Computed values

Calculations on TiHf2VO8 in Pmmm with DFT (LDA) yield a mean atomic volume of 10.9 Å³ per atom.
Calculations on In3GaPAs3 in Pmm2 (+1.5% uniaxial strain along [100]) with LAK yield a mean atomic volume of 27.8 Å³ per atom.
With PET-OMAD-S (machine-learned potential), we obtain for TiSi in Cmmm a mean atomic volume of 14.1 Å³ per atom.
With rev-vdW-DF2, we obtain for Ge2O3H2 in R-3 a mean atomic volume of 13.5 Å³ per atom.
With PET-OMat-S (machine-learned potential), we obtain for Mg14CuCoO16 in P4/mmm a mean atomic volume of 9.7 Å³ per atom.
Calculations on MoSSe in P-3m1 with GFN1-xTB (tight binding) (remark: doubtful: it relaxed to a cell whose proportions differ from the given one's by over 8%) yield a mean atomic volume of 19.0 Å³ per atom.
Calculations on HgZn2SeTe2 in P3m1 (biaxially strained by +4.5% in the (10-10) plane) with Stillinger-Weber (force field) yield a mean atomic volume of 29.5 Å³ per atom.
Calculations on InBNSb in P3m1 (biaxially strained by +1.5% in the (11-20) plane) with DFT-PBE yield a mean atomic volume of 18.1 Å³ per atom.
Calculations on Ti2PdNiSi4 in Pm with DFT-PBEsol yield a mean atomic volume of 14.1 Å³ per atom.
Calculations on cubic ZrO2 in Fm-3m with SevenNet-l3i5 (machine-learned potential) yield a mean atomic volume of 11.4 Å³ per atom. Experimentally, it has a volume of 10.99 Å³/atom (diffraction).
With PET-OMat-S (machine-learned potential), we obtain for A15 Nb3Al (biaxially strained by -0.5% in the (110) plane) a mean atomic volume of 17.6 Å³ per atom.
With DFT (LDA), we obtain for In4Te2SeS in Fmm2 (biaxially strained by -1% in the (010) plane) a mean atomic volume of 27.4 Å³ per atom.
Calculations on Ge4SnSiN8 in R3m (biaxially strained by +1% in the (0001) plane) with PET-OMat-S+D3(BJ) (machine-learned potential) yield a mean atomic volume of 10.4 Å³ per atom.
With r2SCAN+D3(BJ), we obtain for ZnGa2SiO6 in I4/m a mean atomic volume of 10.1 Å³ per atom.
With PBE+D3(BJ), we obtain for MgI2O6 in P3 a mean atomic volume of 14.1 Å³ per atom.
With PET-MAD-S 1.6 (machine-learned potential), we obtain for Si5C3 in Pm (+1% uniaxial strain parallel to [100]) a mean atomic volume of 12.7 Å³ per atom.